Computed values

Ni3InSn2 (space group P6/mmm), neutral Sn vacancy, 36-atom cell | r2SCAN+SOC | density of states within about 0.4 eV of the Fermi level 0.449 states/eV per atom
AlNiIrY2 (space group #44), neutral vacancy on the Y sublattice (V(Y)), 30 atoms/cell | DFT (PBEsol) | density of states within about 0.4 eV of the Fermi level 0.691 states/eV per atom
hexagonal delafossite CuScO2, vanadium replacing Sc, 1 out of 8 | HSE06 hybrid DFT (remark: doubtful) | computed widest gap near the Fermi level 2.835 eV; vs observed: undoped CuScO2 (phase not stated): optical gap = 3.3 eV
TiZr2C3 (space group #139), W replacing Ti (W(Ti)), 1 out of 5 | DFT-LDA | density of states within about 0.4 eV of the Fermi level 0.219 states/eV per atom
Li2MnF5 (space group C2/c), neutral Li interstitial, 32-atom cell, from the pure elements | HSE06 hybrid DFT | defect formation energy -3.1 eV
ordered Mg0.25Cd0.75Te (space group #25), Mn replacing Cd (Mn(Cd)) (site 1 of 2), 1 out of 12 | r2SCAN meta-GGA | net spin moment of the cell 5 μB | largest spin moment on one atom 4.526 μB
Pt3SnS8 (space group #164) | r2SCAN+D3(BJ) | mean electron mass 0.45 m_e
zinc-blende InAs (space group #216), Au replacing In (Au(In)), 1 out of 16 | vdW-DF3-opt2 (remark: doubtful) | substitution energy 1.3 eV
CaI2, Br replacing I (Br(I)) in a sheet, 1 out of 24 | HSE06 hybrid DFT | ionization energy 7.5 eV
In4AuRh5 (space group #123) | r2SCAN meta-GGA | lattice constant a 3.203 Å | lattice constant c 15.89 Å
PtAgCu3 (space group I4mm), neutral Pt vacancy, 45-atom cell, from the pure elements | OFR2 (remark: doubtful: it includes the strain energy of another functional's geometry) | defect formation energy 1.5 eV
β-TaNO | PET-OMat-S (machine-learned potential) | volume 11 Å³/atom; vs observed: volume = 10.76 Å³/atom (diffraction)